When Ta4V4Ga3Ge [P2/m, #10] is calculated with hybrid DFT (HSE06), the cell volume per atom is 15.0 A^3/atom.
We ran DFT (r2SCAN) on SrCaCo4Ga3B [C2, #5] and found that its cell volume per atom is 16.5 A^3/atom.
When V2Se3 [P21/m, #11] is calculated with DFT (PBEsol), the cell volume per atom is 17.1 A^3/atom.
When Bi2Sb4STe8 [Cm, #8] is calculated with rVV10, the cell volume per atom is 33.8 A^3/atom.
We ran DFT (r2SCAN) on La4Hf3O12 [R-3, #148] and found that its cell volume per atom is 13.6 A^3/atom.
We ran DFT (PBEsol) on Co3CuSn6 [P3m1, #156] and found that its cell volume per atom is 18.5 A^3/atom.
We ran vdW-DF-cx on LiNb3O8 [P21/c] and found that its cell volume per atom is 11.4 A^3/atom. In the lab, it shows a volume of 11.39 Å³/atom (diffraction).
When Ni4Au3In2 [C2/m, #12] is calculated with MACE-MPA-0 (machine-learned potential), the cell volume per atom is 15.2 A^3/atom.